| crystal | space group | system | method | remark | result | expt. |
|---|---|---|---|---|---|---|
| AlCuNiZr | P-6m2 | - | SCAN | - | DOS within ~0.2 eV of E_F 0.568 states/eV per atom | - |
| ScAgSeTe | R-3m | - | PET-OMat-S (machine-learned potential) | without LO-TO splitting | highest-frequency Γ mode without LO–TO splitting 212 cm-1 | - |
| ordered Sn0.1Si0.3Ge0.6 | Cm | pressure: 4 GPa | PET-OMat-S (machine-learned potential) | - | mean atomic volume 22.5 A^3/atom | - |
| antiperovskite InCo3N | - | - | DFT (PBEsol) | - | total magnetic moment per atom 0.53 μ_B/atom | - |
| Al3GaInN5 | R3m | - | DFT (PBEsol) | without LO-TO splitting | highest-frequency Γ mode without LO–TO splitting 826 cm-1 | - |
| MgBaTe2 | Cmcm | - | PET-OMat-S (machine-learned potential) | - | lowest Γ-point phonon frequency excluding acoustic modes (imaginary reported as negative) -35.81 cm-1 | - |
| Al2GeSe | I-42d | +3% biaxial strain in the (001) plane, other dimensions held | DFT (r2SCAN) | - | strain energy 17.69 meV atom⁻¹; average in-plane normal stress (+ tensile, − compressive) 3.738 GPa | - |
| Ga4Sc3Si2 | P-62m | - | hybrid DFT (HSE06) | - | calculated E_gap 0.00 eV | - |
| AuMg2Sr | Cmcm | - | DFT (r2SCAN) | - | DOS within ~0.2 eV of E_F 0.542 states/eV per atom; Hill-averaged shear modulus G_H 22.33 GPa; E_VRH 56.05 GPa; ν (Hill average) 0.255; longitudinal wave velocity of the polycrystalline aggregate 3.586 km s⁻¹; speed of sound (shear waves, polycrystal) 2.057 km s⁻¹ | - |
| InPS2Se2 | C2 | - | PET-OMAD-S+D3(BJ) (machine-learned potential) | - | mean atomic volume 23.6 A^3/atom | - |
| Al2InNP2 | I-4m2 | - | DFT (r2SCAN) | - | average electron effective mass 0.13 m₀ | - |
| CaBeSe2 | I-42d | - | PET-OMAD-S (machine-learned potential) | - | mean atomic volume 21.3 A^3/atom | - |
| FeVSb | P6_3/mmc | - | DFT (r2SCAN) | doubtful | mean atomic volume 15.0 A^3/atom | - |
| YAgTe2 | P-421m | - | WC | doubtful: it includes the strain energy of another functional's geometry | formation energy per atom -0.90 eV per atom | - |
| NiPt3As8 | R-3 | - | DFT (PBEsol) | - | DOS within ~0.4 eV of E_F 0.151 states/eV per atom; highest zone-center phonon frequency of the computed cell 290.2 cm-1; E_mix (ref. PtAs2 and NiAs2, both Pa-3) 12.23 meV atom⁻¹ | - |
| ZnMgSSe | Pmm2 | under biaxial strain of +2% in the (001) plane | DFT (r2SCAN) | - | a 4.062 Å; unit-cell parameter b 4.096 Å; lattice constant c 5.526 Å; theoretical density 3.625 g/cm³; mean NN distance 2.425 Å; min. Zn–1NN distance 2.389 Å | - |
| CuAg2AsS4 | I-42m | - | hybrid DFT (HSE06) | - | calculated minimum direct band gap 1.289 eV | - |
| MoWTaAg | Cmm2 | - | SG4 | - | formation energy per atom 0.24 eV per atom | - |
| Ni5Pt | P4/mmm | - | DFT (PBEsol) | - | total magnetic moment per atom 0.58 μ_B/atom | - |
| IrCo2V3 | C2/m | - | rVV10 | - | DOS within ~0.2 eV of E_F 1.148 states/eV per atom | - |
| ZnYAgCa | P4mm | - | DFT (PBEsol) | - | incompressibility 51 GPa | - |
| As2OSeS | P1 | under biaxial strain of -0.8% in the (010) plane | rVV10 | - | strain energy 0.272 meV atom⁻¹; average in-plane normal stress (+ tensile, − compressive) -0.255 GPa | - |
| FeBaO3 | Pm-3m | - | DFT (r2SCAN) | - | mean atomic volume 12.2 A^3/atom | FeBaO3 (R3m): volume = 13.08 Å³/atom (293 K, diffraction) |
| ordered Sr0.75Ca0.25H2 | I4/mmm | - | DFT (LDA) | doubtful: the gap is so narrow that the bands may be crossed or inverted | calculated minimum direct band gap 0.202 eV | - |